B3N2Sb (No. 115) was studied in vdW-DF3-opt1, where its mean density of states in a window of roughly ±0.4 eV centred on EF equals 0.192 states/eV per atom.
CsAg2RhF6 (R-3) was studied in MS2, where its calculated lowest direct bandgap equals 2.297 eV.
Within SCAN+rVV10, In2SnTeO8 (No. 65) (under 4 GPa) is found to have a volume per atom of 12 A^3/atom.
Within PET-MAD-S 1.6 (machine-learned potential), Hf2CSe (No. 166) is found to have a frequency of the lowest Γ-point optical mode (negative values denote imaginary frequencies) of 127.0 cm^-1.
Within HSE06 hybrid DFT, CaZn (Cmcm) is found to have a calculated E_gap of 0.0 eV.
TiSiC2 (No. 160) (-0.5% [0001] uniaxial strain) was studied in SOGGA, where its energy relative to the unstrained structure equals 0.310 meV per atom and its uniaxial stress (tension positive) equals -1.642 GPa.
Within PET-OMat-S (machine-learned potential), w-boron nitride (No. 186) is found to have a volume per atom of 6 A^3/atom. In experiments on BN (F-43m), the volume is 5.91 Å³/atom (diffraction).
Within GGA-PBEsol, BaGa4 (No. 139) is found to have an intrinsic resistivity at 300 K of 20 μΩ·cm.
Within GGA-PBEsol, Hf2ZrVN2 (No. 6) is found to have a calculated E_gap of 0.0 eV.
K2LiAlH6 (No. 225) ((001) biaxial strain, ε = +0.8%) was studied in PET-OMat-S (machine-learned potential), where its energy relative to the unstrained structure equals 0.242 meV per atom and its ⟨σ∥⟩ (tension positive) equals 0.378 GPa.
Pb3Hg3SeTe5 (No. 25) was studied in GGA-PBEsol (remark: without LO-TO splitting), where its highest optical phonon frequency at Γ equals 143 cm^-1.
Within GGA-PBEsol, ZrPt5Sb (No. 123) is found to have a C33 of 274.1 GPa, a C44 of 41.10 GPa, a Voigt-Reuss-Hill Poisson ratio ν_VRH of 0.370, a polycrystalline longitudinal sound velocity of 4.109 km s⁻¹, a transverse acoustic velocity vT in polycrystalline form of 1.866 km s⁻¹ and a Debye temperature derived from elastic moduli of 241.7 K.